When P substituting for O in rutile TiO2 (P42/mnm) (1 in 16) is calculated with PBEsol, the cell parameter a is 4.789 Å, the length of lattice vector c is 2.962 Å, the average bond length at the dopant site (3 nearest neighbors) is 2.363 Å and the change in cell volume per atom is 8.989 %.
We ran PBE on Cr (Im-3m) (remark: doubtful) and found that its cell parameter a is 2.846 Å. Experimentally, it has a = 2.881 Å (cubic, unreacted Cr layer in SiC/Cr/SiC diffusion bond, X-ray diffraction).
We ran PBE+U on a neutral H interstitial in HfZrTi2O8 (Cmm2) (24-atom cell) (remark: doubtful) and found that its total spin magnetic moment of the cell is 1 μ_B and its largest atomic spin magnetic moment is 0.553 μ_B.
We ran HSE06 on a two-dimensional crystal of BiSbSeTe2 (P2/m) (2 monolayers) and found that its electron affinity is 4.4 eV.
We ran PBE+D3(BJ) on a two-dimensional crystal of Bi3SbTe6 (Cm) (2 monolayers) and found that its theoretical Eg (direct) is 0.536 eV.
When the (001) surface of monoclinic LaTaO4 (P21/c) (3.8 Å film) is calculated with PBEsol, the E_vac − E_VBM is 5.9 eV.
When cubic perovskite CsCdBr3 is calculated with MACE-MPA-0 (machine-learned potential), the volume per atom is 36 Å^3/atom. Experiment gives it a volume of 30.28 Å³/atom (diffraction).
We ran PBE on ScAl3Ga4S12 (R3) and found that its harmonic mean of the directional hole effective masses is 1.079 m₀ and its mixing enthalpy with respect to R3c ScGaS3 and R3c AlGaS3 is 5.931 meV per atom.
We ran RPBE on Al3InSb4 (Pm-3m) (remark: doubtful) and found that its electronic density of states near the Fermi level (within about 0.4 eV) is 0.507 states/eV per atom.
When the (111) cuprite Cu2O surface (5.0 Å slab) is calculated with PBE, the avg. NN distance rNN is 1.849 Å, the film thickness (nucleus to nucleus) is 4.011 Å and the shortest interatomic distance is 1.826 Å.
We ran r2SCAN on a neutral S vacancy in a sheet of WS2 (under +1.2% of biaxial strain in its plane, 36-atom cell, W-rich) (remark: doubtful: it includes the strain energy of another functional's geometry) and found that its formation energy is 1.8 eV.
When the (001) PtPb4 surface (Ccce) (10.0 Å slab) is calculated with PBEsol (remark: doubtful), the electronic density of states near the Fermi level (within about 0.2 eV) is 0.618 states/eV per atom.
When the (010) ordered Sn0.5Si0.5O2 surface (Cmmm) (16.3 Å slab) is calculated with r2SCAN, the electron affinity is 5.2 eV.
When Sb substituting for Se in TaWS3Se (P3m1) (1 in 4) is calculated with r²SCAN+D3(BJ), the ΔE_sub is 2.3 eV.
We ran PBE on the (11-20) ordered Cd0.5Zn0.5Se surface (P3m1) (8.4 Å slab) and found that its electron affinity is 4.1 eV.
We ran PET-OMat-S (machine-learned potential) on ZnIn2Te2Se2 (Fmm2) and found that its volume per atom is 32 Å^3/atom.